MgPb2ZnTe4 (P3m1) by TPSS (remark: doubtful: it includes the strain energy of another functional's geometry) → energy of formation -0.39 eV/atom
In5AlN3Sb3 (P3m1) by PET-OMAD-S (machine-learned potential) → energy of formation 0.10 eV/atom
Pd$_2$Ga (#12) by r2SCAN+SOC → energy of formation -0.59 eV/atom; vs experimental value: Pd2Ga (Pnma): formation enthalpy = -193.2 kJ/mol, or -0.6675 eV/atom (powder, direct synthesis calorimetry)
Mg$_2$Cd$_3$SeTe$_4$ (#8) by AM05 (remark: doubtful: it includes the strain energy of another functional's geometry) → energy of formation -0.54 eV/atom
RhPt$_5$ (#65) by DFT-HSE06 → energy of formation 0.00 eV/atom
YSb$_2$O$_4$Cl (#123) by LAK → energy of formation -2.32 eV/atom
Ge$_3$O$_4$ (#55) by r2SCAN+rVV10 (remark: doubtful: it includes the strain energy of another functional's geometry) → energy of formation -1.48 eV/atom
TiPdPt$_6$ (#12) by PET-OMAD-S (machine-learned potential) → energy of formation -0.46 eV/atom
AlB$_6$As$_7$ (#146) by PET-OMat-S (machine-learned potential) → energy of formation 0.02 eV/atom
ZnPd$_2$In (#194) by RPA@r2SCAN (remark: doubtful: it includes the strain energy of another functional's geometry) → energy of formation -0.43 eV/atom
BaZn$_2$Bi$_2$ (#164) by DFT-HSE06 (remark: doubtful: it includes the strain energy of another functional's geometry) → energy of formation -0.47 eV/atom
MgIn$_2$SnN$_4$ (#25) by DFT-r2SCAN → energy of formation -0.16 eV/atom
Zr$_6$GaAl (#187) by DFT-PBEsol → energy of formation -0.32 eV/atom
InGaNSb (P3m1) by DFT-PBEsol → energy of formation 0.10 eV/atom
VNi$_7$ (#225) by DFT-r2SCAN (remark: doubtful: it includes the strain energy of another functional's geometry) → energy of formation -0.04 eV/atom
Ti$_2$MoGe$_2$ (#127) by rMS-RPBEl → energy of formation -0.61 eV/atom
PtCuAl2 (Cmme) by DFT-HSE06 → energy of formation -0.72 eV/atom
Hf$_2$Rh$_3$ (#139) by vdW-DF (remark: doubtful: it includes the strain energy of another functional's geometry) → energy of formation -0.78 eV/atom
LaMn$_2$Si$_2$C (#123), magnetic ordering: ferromagnetic by BLYP → energy of formation -0.33 eV/atom
HfTiW$_2$Si$_4$ (#47) by r2SCAN+SOC → energy of formation -0.13 eV/atom
U$_2$Co$_2$Ga (#127) by DFT-r2SCAN (remark: doubtful: it includes the strain energy of another functional's geometry) → energy of formation -0.16 eV/atom
Ti$_5$WZn$_2$ (#139) by DFT-PBEsol → energy of formation -0.11 eV/atom
MgPb$_4$SSe$_4$ (#87) by PET-OMAD-S (machine-learned potential) → energy of formation -0.66 eV/atom
ZrTe$_3$ (#123) by MACE-MPA-0 (machine-learned potential) → energy of formation -0.17 eV/atom
CdTeSe$_2$ (#12) by optB88-vdW → energy of formation -0.25 eV/atom
YNaSn$_2$S$_4$ (#10) by DFT-PBEsol → energy of formation -1.10 eV/atom
MgBi4O8 (P-1) by TM (remark: doubtful: it includes the strain energy of another functional's geometry) → energy of formation -1.41 eV/atom
CoPt3Al12 (P4/mmm) by PET-OMat-S (machine-learned potential) → energy of formation -0.42 eV/atom
IrAu$_5$ (#65) by DFT-r2SCAN (remark: doubtful: it includes the strain energy of another functional's geometry) → energy of formation 0.27 eV/atom
HfV$_2$N (#129) by DFT-PBEsol → energy of formation -0.95 eV/atom
Sc$_2$Hf$_3$N$_4$ (#164) by PET-OMat-S (machine-learned potential) → energy of formation -1.75 eV/atom
Y$_2$AsSb (#123) by DFT-HSE06 (remark: doubtful: it includes the strain energy of another functional's geometry) → energy of formation -1.55 eV/atom